| Compound | Symmetry | Case | experimental value | Theory | Result |
|---|---|---|---|---|---|
| G-phase Ni16Cr6Si7 | - | - | - | r2SCAN | principal EFG component V_zz at the Cr site 2.02 ×10²¹ V/m²; Cr-site field-gradient asymmetry parameter 0.13; modulus of the chromium nuclear quadrupole coupling e²Qq/h 7.33 MHz; highest Cr NQR frequency 3.67 MHz |
| CdMgS2 | P3m1, No. 156 | - | - | r2SCAN | effective hole mass parallel to the ab plane 2.2 m0; hole effective mass along [001] 1.8 m0 |
| SnRhY | Pnma, No. 62 | - | - | r2SCAN | lightness in the CIE L*a*b* color space 74; colour parameter a* -4; b* -2; C*_ab 4 |
| zinc monoantimonide | P21/c, No. 14 | - | ZnSb (Pbca): refractive index 4.25 (single crystal, along b, polarised mid-infrared interference fringes) | r²SCAN+rVV10 shifted to the HSE06 gap | refractive index n for 589 nm light polarised at 47° to the c axis 4.23; refractive index at 589 nm in a direction 14° from the a axis 4.37; refractive index for 589 nm light polarised parallel to the b-axis 5.91 |
| PdRu | P4/nmm, No. 129 | ruthenium-99 Mössbauer spectra | - | r2SCAN | ruthenium isomer shift referenced to metallic ruthenium -0.02 mm/s; e²qQ for Ru 0.06 mm/s; principal EFG component V_zz at the Ru site 0.78 ×10²¹ V/m²; Ru-site field-gradient asymmetry parameter 0.00 |
| V2NiPt5 | Pbam | - | - | r2SCAN | site-projected magnetic moment of V 1.65 μ_B; site-projected magnetic moment of Ni -0.66 μ_B |
| cubic perovskite rubidium calcium hydride | - | - | - | r2SCAN | 4p orbital population per Rb atom (occupied states) 6.0; DOS-weighted average of E − E_VBM over occupied Rb 4p states -9.69 eV; 1s orbital population per H atom (occupied states) 1.6; DOS-weighted average of E − E_VBM over occupied H 1s states -0.40 eV |
| NpAc2Cs3S6 | C2/m, No. 12 | - | - | r²SCAN+rVV10 | magnitude of the Np spin magnetic moment with spin-orbit coupling 3.53 μ_B |
| Ir2Hf3Sc | Pmc21, No. 26 | - | - | r2SCAN | average QTAIM atomic volume of Sc 11.6 Å³; average QTAIM atomic volume of Hf 15.1 Å³; average QTAIM atomic volume of Ir 31.3 Å³ |
| Ta2PtTe6 | C2/m | - | - | r²SCAN+rVV10 | resistivity–mean free path product along the worst axis 112 ×10⁻¹⁶ Ω m² |
| MnCo4Al3 | Pmmm | - | - | r2SCAN | d_NN(Co–Al) 2.44 Å; d_NN(Mn–Co) 2.46 Å |
| HfLa3Se6 | Pnnm, No. 58 | - | - | r²SCAN+rVV10 | average QTAIM atomic volume of La 21.6 Å³; average QTAIM atomic volume of Hf 13.9 Å³; average QTAIM atomic volume of Se 30.4 Å³ |